Calculated properties

According to DFT-r2SCAN, orthorhombic intermetallic Ca₃Bi₄ in #63 has a formation energy of -0.75 eV/atom.
According to r2SCAN+rVV10, triclinic Cs₂Ni(NO₃)₄ in #2 has a formation energy of -0.86 eV/atom.
According to DFT-r2SCAN, tetragonal intermetallic ScPt₂In₇ in #139 has a formation energy of -0.53 eV/atom.
According to DFT-PBEsol, orthorhombic SrSnO3 in Pnma has a formation energy of -2.32 eV/atom.
According to DFT-r2SCAN, tetragonal intermetallic Y₆Ir₅ in #139 has a formation energy of -0.81 eV/atom.
According to DFT-r2SCAN, monoclinic intermetallic ScAu₄ in #11 (NSP calculation) has a formation energy of -0.56 eV/atom. As measured, ScAu4 (I4/m) has a formation enthalpy of -0.5939 eV/atom (high-temperature direct synthesis calorimetry).
At the DFT-r2SCAN level, tetragonal lanthanum magnesium germanide (LaMgGe₂) in #141 shows a formation energy of -0.69 eV/atom.
At the DFT-r2SCAN level, rhombohedral intermetallic Sr₂Rh₃Cu in #166 shows a formation energy of -0.25 eV/atom.
At the DFT-r2SCAN level, trigonal InGeS₃ in #162 shows a formation energy of -0.56 eV/atom.
At the DFT-HSE06 level, Sr7Bi16TiO48 in C2/m shows a formation energy of -1.27 eV/atom.
At the DFT-r2SCAN level, monoclinic hafnium gallium germanide (Hf₂GaGe) in #11 shows a formation energy of -0.70 eV/atom.
According to r2SCAN+rVV10, chalcopyrite copper gallium diselenide has a formation energy of -0.56 eV/atom. Experimentally, it has a formation enthalpy of -316.6 kJ/mol, or -0.8203 eV/atom.
At the r2SCAN+rVV10 level, CsCuO in I4/mmm shows a formation energy of -1.09 eV/atom.
According to r2SCAN+rVV10, Ca2Ge3O8 in C2/m has a formation energy of -2.43 eV/atom.
At the DFT-r2SCAN level, monoclinic ordered CuGaTe₁.₅Se₀.₅ in #5 shows a formation energy of -0.39 eV/atom.
At the DFT-HSE06 level, orthorhombic calcium tin oxide (CaSn₂O₅) in #63 shows a formation energy of -1.99 eV/atom.
At the r2SCANh level, cubic lead manganese titanium oxide (Pb₁₆MnTi₁₅O₄₈) in #225 shows a formation energy of -2.47 eV/atom.
According to r2SCAN+rVV10, rhombohedral silver iridium sulfide (AgIrS₂) in #166 has a formation energy of -0.37 eV/atom.
According to DFT-r2SCAN, BeIn2Se4 in I-42m has a formation energy of -0.77 eV/atom.
At the DFT-HSE06 level, orthorhombic calcium niobium oxide (CaNb₂O₄) in #60 shows a formation energy of -2.77 eV/atom.
According to r2SCAN+rVV10, Cd2AuGaSe4 in I-42m has a formation energy of -0.53 eV/atom.
At the r2SCAN+rVV10 level, monoclinic ordered Mg₀.₅Cd₀.₅Te₀.₇₅Se₀.₂₅ in #5 shows a formation energy of -0.84 eV/atom.
According to r2SCAN+rVV10, orthorhombic HgCdPI in #51 has a formation energy of -0.31 eV/atom.
At the DFT-r2SCAN level, monoclinic strontium gallium nitride (Sr₃Ga₂N₄) in #15 shows a formation energy of -0.78 eV/atom.
According to DFT-r2SCAN, orthorhombic barium platinum silicide (BaPtSi₂) in #59 has a formation energy of -0.80 eV/atom.
According to optB88-vdW, trigonal tungsten sulfoselenide in #164 has a formation energy of -0.71 eV/atom.
According to DFT-PBEsol, tetragonal intermetallic Nb₅Cu in #123 has a formation energy of 0.04 eV/atom.
At the r2SCAN+rVV10 level, layered LiRhO₂ shows a formation energy of -1.46 eV/atom.
At the r2SCAN+rVV10 level, RuNbO4 in I41md shows a formation energy of -2.16 eV/atom.
At the DFT-r2SCAN level, orthorhombic strontium indium oxide (Sr₇In₃O₂) in #65 shows a formation energy of -1.31 eV/atom.
According to r2SCAN+rVV10, rhombohedral Bi₂Sb₂Te₃ in #166 has a formation energy of -0.18 eV/atom.
At the HSE06+D3 level, orthorhombic cadmium zinc sulfide (Cd₂ZnS₃) in #44 shows a formation energy of -0.81 eV/atom.